With Boltzmann equation in r²SCAN, we obtain for RhTaO4 (I41md) a ratio of coherence conductivity κc to total lattice thermal conductivity κL at 300 K (BTE with the r2SCAN functional) of 2.50 %, a κL,max/κL,min at 300 K (r2SCAN, BTE) of 1.02, a smallest principal value of the lattice thermal conductivity tensor at 300 K from the Boltzmann transport equation with r²SCAN of 15.35 W/m·K, a ⟨Γ/ω⟩ (phonon BTE, r2SCAN, 300 K) of 1.00 % and a lattice thermal conductivity (κxx + κyy + κzz)/3 at 300 K (r2SCAN, BTE) of 15.46 W/m·K.
With Boltzmann equation in r²SCAN, we obtain for dolomite-type barium titanium borate a ratio of coherence conductivity κc to total lattice thermal conductivity κL at 300 K (BTE with the r2SCAN functional) of 19.27 %, a κL,max/κL,min at 300 K (r2SCAN, BTE) of 3.85, a lattice thermal conductivity along the least conductive direction at 300 K (r2SCAN) of 0.88 W/m·K, a ⟨Γ/ω⟩ (phonon BTE, r2SCAN, 300 K) of 4.96 % and a lattice thermal conductivity (κxx + κyy + κzz)/3 at 300 K (r2SCAN, BTE) of 2.55 W/m·K.
Calculations on tetragonal SnZn2GeAs4 (I-4, No. 82) with Boltzmann equation in r²SCAN yield a ratio of coherence conductivity κc to total lattice thermal conductivity κL at 300 K (BTE with the r2SCAN functional) of 0.76 %, a κL,max/κL,min at 300 K (r2SCAN, BTE) of 1.05, a smallest principal value of the lattice thermal conductivity tensor at 300 K from the Boltzmann transport equation with r²SCAN of 15.52 W/m·K, a ⟨Γ/ω⟩ (phonon BTE, r2SCAN, 300 K) of 0.87 % and a lattice thermal conductivity (κxx + κyy + κzz)/3 at 300 K (r2SCAN, BTE) of 15.76 W/m·K.
With Boltzmann equation in r²SCAN+rVV10, we obtain for hexagonal ordered InSe0.75S0.25 (P63mc, No. 186) a ratio of coherence conductivity κc to total lattice thermal conductivity κL at 300 K (BTE with the r2SCAN functional) of 0.56 %, a κL,max/κL,min at 300 K (r2SCAN, BTE) of 13.01, a smallest principal value of the lattice thermal conductivity tensor at 300 K from the Boltzmann transport equation with r²SCAN of 0.85 W/m·K, a ⟨Γ/ω⟩ (phonon BTE, r2SCAN, 300 K) of 0.81 % and a lattice thermal conductivity (κxx + κyy + κzz)/3 at 300 K (r2SCAN, BTE) of 7.68 W/m·K.
Calculations on AgCuTiTe3 (C2/m) with Boltzmann equation in r²SCAN yield a ratio of coherence conductivity κc to total lattice thermal conductivity κL at 300 K (BTE with the r2SCAN functional) of 6.00 %, a lattice thermal conductivity anisotropy κ_max/κ_min at 300 K (r2SCAN) of 1.96, a lattice thermal conductivity along the least conductive direction at 300 K (r2SCAN) of 1.00 W/m·K, a r2SCAN average phonon linewidth-to-frequency ratio at 300 K of 3.0 % and a lattice thermal conductivity (κxx + κyy + κzz)/3 at 300 K (r2SCAN, BTE) of 1.49 W/m·K.
With Boltzmann equation in r²SCAN, we obtain for wurtsalt ZrZnN2 a ratio of coherence conductivity κc to total lattice thermal conductivity κL at 300 K (BTE with the r2SCAN functional) of 2.97 %, a κL,max/κL,min at 300 K (r2SCAN, BTE) of 1.13, a smallest principal value of the lattice thermal conductivity tensor at 300 K from the Boltzmann transport equation with r²SCAN of 7.34 W/m·K, a ⟨Γ/ω⟩ (phonon BTE, r2SCAN, 300 K) of 3.40 % and a lattice thermal conductivity (κxx + κyy + κzz)/3 at 300 K in r2SCAN of 7.97 W/m·K.
With Boltzmann equation in r²SCAN, we obtain for hexagonal In2CaP2 (P63/mmc, No. 194) a ratio of coherence conductivity κc to total lattice thermal conductivity κL at 300 K (BTE with the r2SCAN functional) of 2.00 %, a κL,max/κL,min at 300 K (r2SCAN, BTE) of 1.17, a smallest principal value of the lattice thermal conductivity tensor at 300 K from the Boltzmann transport equation with r²SCAN of 5.39 W/m·K, a ⟨Γ/ω⟩ (phonon BTE, r2SCAN, 300 K) of 1.50 %, a lattice thermal conductivity (κxx + κyy + κzz)/3 at 300 K (r2SCAN, BTE) of 6.02 W/m·K and a r²SCAN κl,avg at T = 300 K and grain size d = 20 nm of 1.96 W/m·K.
Calculations on BiSe2 (C2/m) with Boltzmann equation in r²SCAN+rVV10 yield a ratio of coherence conductivity κc to total lattice thermal conductivity κL at 300 K (BTE with the r2SCAN functional) of 11.10 %, a κL,max/κL,min at 300 K (r2SCAN, BTE) of 4.10, a smallest principal value of the lattice thermal conductivity tensor at 300 K from the Boltzmann transport equation with r²SCAN of 0.48 W/m·K, a ⟨Γ/ω⟩ (phonon BTE, r2SCAN, 300 K) of 3.76 % and a lattice thermal conductivity (κxx + κyy + κzz)/3 at 300 K (r2SCAN, BTE) of 1.18 W/m·K.
With Boltzmann equation in r²SCAN, we obtain for tetragonal AlCu2BS4 (I-4, No. 82) a ratio of coherence conductivity κc to total lattice thermal conductivity κL at 300 K (BTE with the r2SCAN functional) of 2.02 %, a κL,max/κL,min at 300 K (r2SCAN, BTE) of 1.19, a lattice thermal conductivity along the least conductive direction at 300 K (r2SCAN) of 6.73 W/m·K, a ⟨Γ/ω⟩ (phonon BTE, r2SCAN, 300 K) of 2.00 % and a lattice thermal conductivity (κxx + κyy + κzz)/3 at 300 K (r2SCAN, BTE) of 7.17 W/m·K.
With Boltzmann equation in r²SCAN, we obtain for monoclinic sodium zinc orthosilicate (Na2ZnSiO4) (Pc, No. 7) a ratio of coherence conductivity κc to total lattice thermal conductivity κL at 300 K (BTE with the r2SCAN functional) of 6.81 %, a κL,max/κL,min at 300 K (r2SCAN, BTE) of 1.56, a smallest principal value of the lattice thermal conductivity tensor at 300 K from the Boltzmann transport equation with r²SCAN of 4.21 W/m·K, a ⟨Γ/ω⟩ (phonon BTE, r2SCAN, 300 K) of 2.56 % and a lattice thermal conductivity (κxx + κyy + κzz)/3 at 300 K in r2SCAN of 5.28 W/m·K.
With Boltzmann equation in r²SCAN, we obtain for CaBiTaO5 (Pbca) a ratio of coherence conductivity κc to total lattice thermal conductivity κL at 300 K (BTE with the r2SCAN functional) of 49.66 % and a ⟨Γ/ω⟩ (phonon BTE, r2SCAN, 300 K) of 4.63 %.
With Boltzmann equation in r²SCAN, we obtain for tetragonal In2Cd5Te8 (I-4m2, No. 119) a ratio of coherence conductivity κc to total lattice thermal conductivity κL at 300 K (BTE with the r2SCAN functional) of 3.23 %, a κL,max/κL,min at 300 K (r2SCAN, BTE) of 1.21, a smallest principal value of the lattice thermal conductivity tensor at 300 K from the Boltzmann transport equation with r²SCAN of 2.40 W/m·K, a ⟨Γ/ω⟩ (phonon BTE, r2SCAN, 300 K) of 1.96 % and a lattice thermal conductivity (κxx + κyy + κzz)/3 at 300 K in r2SCAN of 2.56 W/m·K.
Calculations on stishovite (silica) with Boltzmann equation in r²SCAN yield a ratio of coherence conductivity κc to total lattice thermal conductivity κL at 300 K (BTE with the r2SCAN functional) of 0.00 %, a κL,max/κL,min at 300 K (r2SCAN, BTE) of 1.81, a smallest principal value of the lattice thermal conductivity tensor at 300 K from the Boltzmann transport equation with r²SCAN of 66.15 W/m·K, a ⟨Γ/ω⟩ (phonon BTE, r2SCAN, 300 K) of 0.50 % and a lattice thermal conductivity (κxx + κyy + κzz)/3 at 300 K (r2SCAN, BTE) of 83.97 W/m·K. Experiment gives it a thermal conductivity of 80 W/(m K) (single crystal, 295 K, time-domain thermoreflectance).
With Boltzmann equation in r²SCAN, we obtain for trigonal ordered Ga0.5Al0.5N (P3m1, No. 156) a ratio of coherence conductivity κc to total lattice thermal conductivity κL at 300 K (BTE with the r2SCAN functional) of 0.00 %, a κL,max/κL,min at 300 K (r2SCAN, BTE) of 1.61, a smallest principal value of the lattice thermal conductivity tensor at 300 K from the Boltzmann transport equation with r²SCAN of 132.65 W/m·K, a ⟨Γ/ω⟩ (phonon BTE, r2SCAN, 300 K) of 0.30 % and a lattice thermal conductivity (κxx + κyy + κzz)/3 at 300 K in r2SCAN of 186.33 W/m·K.
Calculations on rhombohedral Ga2SrN2 (R-3m, No. 166) with Boltzmann equation in r²SCAN yield a ratio of coherence conductivity κc to total lattice thermal conductivity κL at 300 K (BTE with the r2SCAN functional) of 1.10 %, a κL,max/κL,min at 300 K (r2SCAN, BTE) of 1.10, a smallest principal value of the lattice thermal conductivity tensor at 300 K from the Boltzmann transport equation with r²SCAN of 14.41 W/m·K, a ⟨Γ/ω⟩ (phonon BTE, r2SCAN, 300 K) of 1.79 % and a lattice thermal conductivity (κxx + κyy + κzz)/3 at 300 K (r2SCAN, BTE) of 14.90 W/m·K.
With Boltzmann equation in r²SCAN+rVV10, we obtain for BS (P63/mmc) a ratio of coherence conductivity κc to total lattice thermal conductivity κL at 300 K (BTE with the r2SCAN functional) of 0.04 %, a mean relative phonon linewidth at 300 K (dispersion-corrected r2SCAN) of 0.3 % and a lattice thermal conductivity (κxx + κyy + κzz)/3 at 300 K (r2SCAN, BTE) of 163.30 W/m·K.
Calculations on wurtzite cadmium selenide (P63mc, No. 186) with Boltzmann equation in r²SCAN+rVV10 yield a ratio of coherence conductivity κc to total lattice thermal conductivity κL at 300 K (BTE with the r2SCAN functional) of 1.19 %, a r2SCAN+rVV10 anisotropy ratio (max/min) of the lattice thermal conductivity at 300 K of 1.1, a lattice thermal conductivity along the least conductive direction at 300 K (dispersion-corrected r2SCAN) of 5.07 W/m·K, a mean relative phonon linewidth at 300 K (dispersion-corrected r2SCAN) of 2.7 % and a lattice thermal conductivity (κxx + κyy + κzz)/3 at 300 K (r2SCAN, BTE) of 5.24 W/m·K. In experiments on it, the thermal conductivity is 9 W/(m K) (hexagonal).
With Boltzmann equation in r²SCAN, we obtain for Sc2SeS2 (Immm) a ratio of coherence conductivity κc to total lattice thermal conductivity κL at 300 K (BTE with the r2SCAN functional) of 1.44 %, a κL,max/κL,min at 300 K (r2SCAN, BTE) of 1.69, a smallest principal value of the lattice thermal conductivity tensor at 300 K from the Boltzmann transport equation with r²SCAN of 7.62 W/m·K, a ⟨Γ/ω⟩ (phonon BTE, r2SCAN, 300 K) of 1.46 %, a lattice thermal conductivity (κxx + κyy + κzz)/3 at 300 K (r2SCAN, BTE) of 10.12 W/m·K and a r²SCAN κl,avg at T = 300 K and grain size d = 50 nm of 4.9 W/m·K.
Calculations on fluorite ceria with Boltzmann equation in r²SCAN yield a ratio of coherence conductivity κc to total lattice thermal conductivity κL at 300 K (BTE with the r2SCAN functional) of 3.71 %, a κL,max/κL,min at 300 K (r2SCAN, BTE) of 1.00, a smallest principal value of the lattice thermal conductivity tensor at 300 K from the Boltzmann transport equation with r²SCAN of 13.94 W/m·K, a ⟨Γ/ω⟩ (phonon BTE, r2SCAN, 300 K) of 2.23 % and a lattice thermal conductivity (κxx + κyy + κzz)/3 at 300 K in r2SCAN of 13.94 W/m·K. Measurements on it find a thermal conductivity of 11.5 W/(m K) (ceramic, 311 K, bulk density 6.20 g/cm3, not fully dense).
With Boltzmann equation in r²SCAN, we obtain for defect chalcopyrite zinc gallium telluride (I-4, No. 82) a ratio of coherence conductivity κc to total lattice thermal conductivity κL at 300 K (BTE with the r2SCAN functional) of 0.71 %, a κL,max/κL,min at 300 K (r2SCAN, BTE) of 1.15, a smallest principal value of the lattice thermal conductivity tensor at 300 K from the Boltzmann transport equation with r²SCAN of 5.44 W/m·K, a ⟨Γ/ω⟩ (phonon BTE, r2SCAN, 300 K) of 0.81 %, a lattice thermal conductivity (κxx + κyy + κzz)/3 at 300 K (r2SCAN, BTE) of 5.72 W/m·K and a r²SCAN κl,avg at T = 300 K and grain size d = 20 nm of 1.46 W/m·K.
With Boltzmann equation in r²SCAN, we obtain for olivine-type Mg2SiS4 a ratio of coherence conductivity κc to total lattice thermal conductivity κL at 300 K (BTE with the r2SCAN functional) of 9.05 %, a κL,max/κL,min at 300 K (r2SCAN, BTE) of 2.04, a smallest principal value of the lattice thermal conductivity tensor at 300 K from the Boltzmann transport equation with r²SCAN of 3.21 W/m·K, a ⟨Γ/ω⟩ (phonon BTE, r2SCAN, 300 K) of 1.49 % and a lattice thermal conductivity (κxx + κyy + κzz)/3 at 300 K (r2SCAN, BTE) of 4.69 W/m·K.
Calculations on cubic ordered Mg0.75Zn0.25Te (P-43m, No. 215) with Boltzmann equation in r²SCAN+rVV10 yield a ratio of coherence conductivity κc to total lattice thermal conductivity κL at 300 K (BTE with the r2SCAN functional) of 1.48 %, a κL,max/κL,min at 300 K (r2SCAN, BTE) of 1.00, a smallest principal value of the lattice thermal conductivity tensor at 300 K from the Boltzmann transport equation with r²SCAN of 11.02 W/m·K, a ⟨Γ/ω⟩ (phonon BTE, r2SCAN, 300 K) of 0.98 % and an isotropically averaged lattice contribution to the thermal conductivity at 300 K (vdW-corrected r2SCAN) of 11.02 W/m·K.
Calculations on YTa3O9 (P21/m) with Boltzmann equation in r²SCAN yield a ratio of coherence conductivity κc to total lattice thermal conductivity κL at 300 K (BTE with the r2SCAN functional) of 10.27 %, a κL,max/κL,min at 300 K (r2SCAN, BTE) of 1.88, a lattice thermal conductivity along the least conductive direction at 300 K (r2SCAN) of 4.37 W/m·K, a ⟨Γ/ω⟩ (phonon BTE, r2SCAN, 300 K) of 2.30 % and a lattice thermal conductivity (κxx + κyy + κzz)/3 at 300 K (r2SCAN, BTE) of 5.80 W/m·K.
With Boltzmann equation in r²SCAN, we obtain for rhombohedral GaZnAsS (R3m, No. 160) a ratio of coherence conductivity κc to total lattice thermal conductivity κL at 300 K (BTE with the r2SCAN functional) of 0.54 %, a κL,max/κL,min at 300 K (r2SCAN, BTE) of 1.02, a lattice thermal conductivity along the least conductive direction at 300 K (r2SCAN) of 20.0 W/m·K, a ⟨Γ/ω⟩ (phonon BTE, r2SCAN, 300 K) of 1.42 % and a lattice thermal conductivity (κxx + κyy + κzz)/3 at 300 K (r2SCAN, BTE) of 20.29 W/m·K.
With Boltzmann equation in r²SCAN, we obtain for TaOsSb (F-43m) a ratio of coherence conductivity κc to total lattice thermal conductivity κL at 300 K (BTE with the r2SCAN functional) of 0.19 %, a κL,max/κL,min at 300 K (r2SCAN, BTE) of 1.00, a smallest principal value of the lattice thermal conductivity tensor at 300 K from the Boltzmann transport equation with r²SCAN of 26.13 W/m·K, a ⟨Γ/ω⟩ (phonon BTE, r2SCAN, 300 K) of 0.26 % and a lattice thermal conductivity (κxx + κyy + κzz)/3 at 300 K in r2SCAN of 26.1 W/m·K.
Calculations on Y3AlS6 (Cmc21) with Boltzmann equation in r²SCAN+rVV10 yield a ratio of coherence conductivity κc to total lattice thermal conductivity κL at 300 K (BTE with the r2SCAN functional) of 6.27 %, a κL,max/κL,min at 300 K (r2SCAN, BTE) of 1.46, a smallest principal value of the lattice thermal conductivity tensor at 300 K from the Boltzmann transport equation with r²SCAN of 2.97 W/m·K, a ⟨Γ/ω⟩ (phonon BTE, r2SCAN, 300 K) of 1.38 % and a lattice thermal conductivity (κxx + κyy + κzz)/3 at 300 K (r2SCAN, BTE) of 3.80 W/m·K.
With Boltzmann equation in r²SCAN+rVV10, we obtain for monoclinic In2Ag2Te3Se (C2, No. 5) a ratio of coherence conductivity κc to total lattice thermal conductivity κL at 300 K (BTE with the r2SCAN functional) of 8.41 %, a r2SCAN+rVV10 anisotropy ratio (max/min) of the lattice thermal conductivity at 300 K of 1.09, a lattice thermal conductivity along the least conductive direction at 300 K (dispersion-corrected r2SCAN) of 1.07 W/m·K, a mean relative phonon linewidth at 300 K (dispersion-corrected r2SCAN) of 6.2 % and a lattice thermal conductivity (κxx + κyy + κzz)/3 at 300 K (r2SCAN, BTE) of 1.11 W/m·K.
Calculations on monoclinic Ga4SrO7 (C2/c, No. 15) with Boltzmann equation in r²SCAN yield a ratio of coherence conductivity κc to total lattice thermal conductivity κL at 300 K (BTE with the r2SCAN functional) of 8.82 %, a κL,max/κL,min at 300 K (r2SCAN, BTE) of 1.67, a smallest principal value of the lattice thermal conductivity tensor at 300 K from the Boltzmann transport equation with r²SCAN of 3.84 W/m·K, a r2SCAN average phonon linewidth-to-frequency ratio at 300 K of 1.7 % and a lattice thermal conductivity (κxx + κyy + κzz)/3 at 300 K in r2SCAN of 4.87 W/m·K.
With Boltzmann equation in r²SCAN, we obtain for trigonal Ca2BaO3 (P-3m1, No. 164) a ratio of coherence conductivity κc to total lattice thermal conductivity κL at 300 K (BTE with the r2SCAN functional) of 7.39 %, a lattice thermal conductivity anisotropy κ_max/κ_min at 300 K (r2SCAN) of 1.32, a lattice thermal conductivity along the least conductive direction at 300 K (r2SCAN) of 3.29 W/m·K, a r2SCAN average phonon linewidth-to-frequency ratio at 300 K of 3.5 % and a lattice thermal conductivity (κxx + κyy + κzz)/3 at 300 K (r2SCAN, BTE) of 3.98 W/m·K.
Calculations on PbGe3Se4 (Pm) with Boltzmann equation in r²SCAN+rVV10 yield a ratio of coherence conductivity κc to total lattice thermal conductivity κL at 300 K (BTE with the r2SCAN functional) of 6.01 %, a κL,max/κL,min at 300 K (r2SCAN, BTE) of 4.20, a smallest principal value of the lattice thermal conductivity tensor at 300 K from the Boltzmann transport equation with r²SCAN of 0.65 W/m·K, a ⟨Γ/ω⟩ (phonon BTE, r2SCAN, 300 K) of 2.47 % and a lattice thermal conductivity (κxx + κyy + κzz)/3 at 300 K (r2SCAN, BTE) of 1.54 W/m·K.
With Boltzmann equation in r²SCAN, we obtain for γ-Zn3(PO4)2 (P21/c) a ratio of coherence conductivity κc to total lattice thermal conductivity κL at 300 K (BTE with the r2SCAN functional) of 33.39 %, a κL,max/κL,min at 300 K (r2SCAN, BTE) of 1.75, a lattice thermal conductivity along the least conductive direction at 300 K (r2SCAN) of 0.93 W/m·K, a ⟨Γ/ω⟩ (phonon BTE, r2SCAN, 300 K) of 5.31 % and a lattice thermal conductivity (κxx + κyy + κzz)/3 at 300 K (r2SCAN, BTE) of 1.31 W/m·K.
Calculations on triclinic Al4Y4O11 (P1, No. 1) with Boltzmann equation in r²SCAN yield a ratio of coherence conductivity κc to total lattice thermal conductivity κL at 300 K (BTE with the r2SCAN functional) of 7.34 %, a κL,max/κL,min at 300 K (r2SCAN, BTE) of 1.41, a smallest principal value of the lattice thermal conductivity tensor at 300 K from the Boltzmann transport equation with r²SCAN of 7.39 W/m·K, a ⟨Γ/ω⟩ (phonon BTE, r2SCAN, 300 K) of 1.70 % and a lattice thermal conductivity (κxx + κyy + κzz)/3 at 300 K (r2SCAN, BTE) of 9.09 W/m·K.